Calculated properties

HSE06 hybrid DFT predicts that Cl3 Pm1 [#194] (remark: 4f levels left out) has a theoretical smallest direct gap of 4.41 eV.
r2SCAN meta-GGA predicts that Al2 Fe5 Ga1 [#139] has a spectral reflectance R(λ) at 450 nm of 48 %, a spectral reflectance R(λ) at 550 nm of 51 %, a spectral reflectance R(λ) at 633 nm of 51 % and a spectral reflectance R(λ) at 650 nm of 53 %.
r2SCAN+rVV10 predicts that Br2 O2 Re1 [#139] has a minimum rhenium–oxygen bond distance d_min of 1.86 angstrom and a minimum rhenium–bromine bond distance d_min of 2.47 angstrom.
r2SCAN meta-GGA predicts that O4 Sr1 Tl2 [#62] has a formation enthalpy of -1.49 eV atom⁻¹.
r2SCAN meta-GGA gives Ca1 Cu1 Pt1 [#74] a formation enthalpy of -0.70 eV atom⁻¹.
r2SCAN meta-GGA gives Ga2 Sc2 Zn3 [#12] an average interband contribution to Im(ε) in the 800–2500 nm range of 29.
HSE06 hybrid DFT gives Cs2 O1 [#164] a theoretical smallest direct gap of 2.79 eV and a theoretical energy gap including spin-orbit interaction of 2.15 eV. In experiments on Cs2 O1 (R-3m), the smallest direct gap is 2.2 eV (powder, 4.2 K, optical absorption) and the band gap is 2.0 eV (approximate).
r2SCAN+rVV10 predicts that Ag1 Cl9 K3 Mg2 [#12] has a magnetization M of 0.00 μ_B/atom.
r2SCAN meta-GGA predicts that CsBa2ReO6 [R-3] has a formation enthalpy of -2.38 eV atom⁻¹.
r2SCAN meta-GGA predicts that Al3 C3 Cr4 Hf2 [#15] has a density of states at the Fermi energy including spin-orbit interaction of 0.43 per eV per atom and an atomisation energy per atom including spin-orbit effects of 5.41 eV atom⁻¹.
r2SCAN+rVV10 predicts that Sc1 Se3 Y1 [#12] has a ⟨V_Bader⟩(Y) of 14.8 Å3, a ⟨V_Bader⟩(Sc) of 10.9 Å3 and a ⟨V_Bader⟩(Se) of 34.5 Å3.
r2SCAN+rVV10 gives C24H32N8O6S2 [#2] a ⟨V_Bader⟩(C) of 9.8 Å3, a ⟨V_Bader⟩(H) of 5.5 Å3, a ⟨V_Bader⟩(O) of 16.2 Å3, a ⟨V_Bader⟩(N) of 13.8 Å3 and a ⟨V_Bader⟩(S) of 5.6 Å3.